* Y4Ir2AgAuC2 (I4/mmm): vdW-DF2 density of electronic states g(E) within roughly 0.2 eV on either side of the Fermi level 0.339 states/eV per atom
* open-framework Si (Si24), uniaxial strain ε = -0.8% along [010]: SevenNet-l3i5 (machine-learned potential) cell volume per atom 21.9 Å^3/atom [measured: unstrained Si (Fd-3m): volume 20.02 Å³/atom (298 K, diffraction)]
* beta-BeO, +4.5% [100] uniaxial strain, lateral dimensions fixed: DFT-LDA ΔE vs. the undeformed cell 14.41 meV per atom, uniaxial tensile stress (negative in compression) 14.98 GPa
* RbNbTe3 (Cmc21): PET-OMat-S (machine-learned potential) cell volume per atom 35.5 Å^3/atom
* In₃N₂P (P3m1): r²SCAN unit-cell parameter a 3.736 Å, length of lattice vector c 18.43 Å, density 6.016 g/cc, average nearest-neighbor distance 2.246 Å, minimum first-shell coordination distance d_min of In 2.163 Å, longest In bond length in the first coordination shell 2.509 Å
* ordered Cs₀.₇₅Li₀.₂₅Br (Pm3̄m): GGA-PBEsol mean high-frequency relative permittivity 2.726, n_∞ (orientational average) 1.651, birefringence (n_e − n_o) 0.000
* InGaO₃ II: PET-OMat-S (machine-learned potential) cell volume per atom 12.0 Å^3/atom [measured: volume 11.42 Å³/atom (diffraction)]
* Sr₂TiAlO₆ (Fm3̄m): r²SCAN calculated VBM–CBM gap 0.00 eV
* W₂Nb (Cmcm), (100) biaxial strain, ε = +1.2%: r²SCAN (remark: without LO-TO splitting) highest Γ-point phonon frequency 250 cm^-1
* CaZnOS (P6₃mc), +1.5% [112̄0] uniaxial strain, lateral dimensions fixed: SCAN0 calculated minimum vertical band gap 4.957 eV [measured: unstrained CaZnOS (hexagonal, P63mc): band gap 3.7 eV]
* TaNiAl (P-6m2): RPA@r²SCAN E_form -0.29 eV/atom
* HfZr₂S₂Se₄ (P3m1), pressure: 6 GPa: HSE06+D3(BJ) calculated VBM–CBM gap 0.23 eV